Calculated properties

| crystal | space group | system | functional | remark | result | experiment |
|---|---|---|---|---|---|---|
| trigonal Er₂Cr₄O₁₅ | P-3 | - | r2SCAN+U | - | energy above competing phases 22 meV/atom | - |
| orthorhombic Mg₂MnP₂ | Fdd2 | - | DFT-r2SCAN | - | largest atomic moment 4.10 μB; magnetisation 0.00 T; lead of parallel spins over the best other order -116 meV per magnetic atom | - |
| tetragonal PO₂Br | P4₁ | - | r2SCAN+rVV10 | - | magnetic moment 0.00 μB per atom | - |
| orthorhombic RbBa₂Nb₃O₁₀ | Amm2 | - | DFT-r2SCAN | - | density 5.70 g/cm³; energy above competing phases 33 meV/atom; cohesive energy 6.29 eV/atom | - |
| monoclinic BeVO₂(AsO₄) | Cc | - | DFT-HSE06 | - | theoretical least direct gap 4.66 eV | - |
| cubic CaIn₂O₄ | Fd-3m | - | r2SCAN+rVV10 | - | volume 14.2 Å³ per atom | - |
| monoclinic NaCuF₄ | C2/m | - | DFT-HSE06 | - | theoretical band gap 3.91 eV | - |
| monoclinic Li₇V₂O₄F₇ | C2 | - | r2SCAN+U | the magnetic order is undecided | largest atomic moment 0.77 μB; magnetisation 0.12 T; lead of parallel spins over the best other order 0.0 meV per magnetic atom | - |
| monoclinic LiAuI₃Cl | Pc | spin-paired calculation | r2SCAN+rVV10 | - | volume 30.8 Å³ per atom | - |
| moncheite (PtTe₂) | - | - | DFT-HSE06 | - | theoretical band gap 0.00 eV | PtTe2 (1T monolayer, P-3m1): band gap 0.51 eV (monolayer, film, scanning tunneling spectroscopy) |
| monoclinic RbNaPb₂Se₃ | C2 | - | r2SCAN+rVV10 | - | magnetic moment 0.00 μB per atom | - |
| triclinic SrPbBr₄ | P-1 | - | DFT-HSE06 | - | theoretical band gap 4.48 eV | - |